| Compound | Symmetry | Case | Theory | V/N [Å3/atom] | measured |
|---|---|---|---|---|---|
| B₃V₂ | Cmcm, orthorhombic | - | r2SCAN | 8.2 | volume 8.41 Å³/atom (diffraction) |
| Li2EuSiS4 | I-42m | - | r2SCAN | 20.0 | - |
| Al₃Ca₄IrSi₂ | Amm2, orthorhombic | - | r2SCAN | 23.4 | - |
| L12 NbRu₃ | - | - | PBE | 14.8 | - |
| LuPa9 | P4/nmm | - | PBEsol | 23.9 | - |
| Ge₂Ir₂Lu | I4/mmm, tetragonal | - | r²SCAN+rVV10 | 17.0 | - |
| Cu₂GeK₂S₄ | P2/c, monoclinic | - | r2SCAN | 21.5 | - |
| Ca2MgAs2 | Cmc21 | - | r²SCAN+rVV10 | 25.0 | - |
| Ba₃InN | Pm-3m, cubic | no spin | r²SCAN+rVV10 | 34.1 | - |
| Ca₂H₂S₃ | P-3m1, trigonal | - | r2SCAN | 20.7 | - |
| GePrZr | I4/mmm, tetragonal | - | r2SCAN | 25.2 | - |
| LaRh | Pm-3m, cubic | - | r²SCAN+rVV10 | 22.6 | - |
| F₄GaTl | Pnma, orthorhombic | - | r²SCAN+rVV10 | 14.1 | - |
| Al₂F₃H₃ | P1, triclinic | - | r2SCAN | 9.9 | - |
| LiBiS2 | I41/amd | - | r²SCAN+rVV10 | 21.3 | - |
| defect chalcopyrite magnesium gallium selenide | - | - | r²SCAN+rVV10 | 25.1 | - |
| ZrWRu2P2 | P21/m | - | PBEsol | 14.1 | - |
| I₄Tl₂Zn | P2₁/m, monoclinic | - | r²SCAN+rVV10 | 38.6 | I4Tl2Zn (P21): volume 38.66 Å³/atom (diffraction) |
| FLaTe | P6₃/mmc, hexagonal | - | r2SCAN | 24.3 | - |
| BiCs₂F₅ | P-1, triclinic | - | r2SCAN | 21.9 | - |
| Ga₂Ni | Fm-3m, cubic | - | r2SCAN | 14.8 | - |
| Na₂O₃Zn₂ | P2₁/c, monoclinic | - | r2SCAN | 12.7 | volume 12.91 Å³/atom (diffraction) |
| MnO₇V₂ | P312, trigonal | - | r²SCAN+U | 14.2 | - |
| AlP₃Sr₃ | Pnma, orthorhombic | - | r2SCAN | 26.4 | - |